Simulation summary

compound; space group; system; theory; remark; result; lab value
trigonal Ag₂CrS₂F; P-3m1; up-up-down-down spin configuration; r2SCAN; -; "largest atomic spin magnetic moment 2.845 Bohr magnetons; total energy with respect to the solution started from parallel spins 40.44 meV per Cr atom"; -
gamma-glycine (C₂H₅NO₂); -; -; MACE-MPA-0+D3(BJ) (machine-learned potential); -; atomic volume 8.2 Å³/atom; volume = 7.78 Å³/atom (153 K, diffraction)
monoclinic Ga₄AlN₃As₂; Cm; cell parameters taken from In₄AlN₃As₂; HLE17; -; theoretical band gap 0.00 eV; -
rhombohedral Po₃As₂; R-3m; -; HSE06+D3(BJ); doubtful: it includes the strain energy of another functional's geometry; E_form 0.09 eV/atom; -
tetragonal PrTiGe; P4/nmm; +0.8% (100) biaxial strain; r2SCAN+SOC; doubtful; magnetic moment per atom 1.32 μB per atom; -
LiTaO3; Pnma; -; r2SCAN; -; atomic volume 10.1 Å³/atom; LiTaO3 (R3c): volume = 10.56 Å³/atom (diffraction)
Mn2GeSe4; I-42m; -2.4% uniaxial strain along [001], other dimensions held; MACE-MPA-0 (machine-learned potential); -; "strain energy 1.971 meV per atom; applied uniaxial stress (σ > 0 for tension) -1.002 GPa"; -
tetragonal Ir₃Pt₄Cu; P4/mmm; cell parameters taken from Co₃Pt₄Cu; vdW-DF-cx; -; electronic density of states near the Fermi level (within about 0.2 eV) 1.236 states/eV per atom; -
monoclinic Cs₅HF₄; C2/m; -; PET-MAD-S 1.6 (machine-learned potential); -; incompressibility 21 GPa; -
BaAgSeF; P4/nmm; -; PBEsol; -; incompressibility 56 GPa; -
Hf2NiCu3AlGa; P3m1; +0.75% biaxial strain in the (0001) plane; OFR2; -; electronic density of states near the Fermi level (within about 0.4 eV) 0.419 states/eV per atom; -
tetragonal Ca₂Au₄Zn₃Ga; P-4m2; -; PBEsol; -; atomic volume 19.6 Å³/atom; -
CdI2-type FeBr2; P-3m1; spins parallel; LDA; -; magnetic moment per atom 1.33 μB per atom; FeBr2 (P-3m1): saturation moment per atom = 1.416 μB (in a saturating field, 4.2 K, magnetization above the metamagnetic transition at 3.15 T)
trigonal CsInVCl₆; P312; spin-parallel state; PBEsol; -; magnetic moment per atom 0.33 μB per atom; -
SnZnSe2; P63mc; -; HSE06; doubtful: it includes the strain energy of another functional's geometry; E_form -0.49 eV/atom; -
hexagonal Ba₅Ga₅Si; P-6m2; -; N12; -; E_form -0.37 eV/atom; -
rhombohedral Ga₅Al₂P₅Sb₂; R3m; cell parameters taken from Ga₅Al₂As₅Sb₂; PBEsol; -; theoretical band gap 0.00 eV; -
monoclinic Mg₂Ta₃O₈; C2/m; -; LDA; -; electronic density of states near the Fermi level (within about 0.4 eV) 0.257 states/eV per atom; -
2H-CuCrO₂; -; spin-parallel state; r2SCAN; -; magnetic moment per atom 0.75 μB per atom; -
triclinic C₁₂H₁₀Cl₂CdN₂O₄; P-1; -; r2SCAN+D3(BJ); doubtful; me* 5.83 m₀; -
monoclinic RbLiCuAs; P2₁/m; +3% (001) biaxial strain; r2SCAN; -; "directional harmonic mean hole mass ⟨1/mh*⟩⁻¹ 0.817 m₀; strain energy 6.457 meV per atom; average of the two in-plane principal stresses (tension taken as positive) 1.371 GPa"; -
hexagonal Y₃Pt₂AuIn₃; P-62m; -; r2SCAN; -; incompressibility 103 GPa; -
Na2VS2F; C2/m; -; PBEsol; -; "cell length a 5.900 Å; lattice constant b 3.396 Å; c-axis lattice parameter 9.319 Å; density 3.203 g/cm3; nearest-neighbor distance averaged over all atoms 2.378 Å; β (conventional cell) 90.08 °"; -
trigonal ordered GaSe₀.₆₂₅S₀.₃₇₅; P3m1; at 2 GPa; GW (G₀W₀@r2SCAN); -; theoretical min. direct gap 2.320 eV; -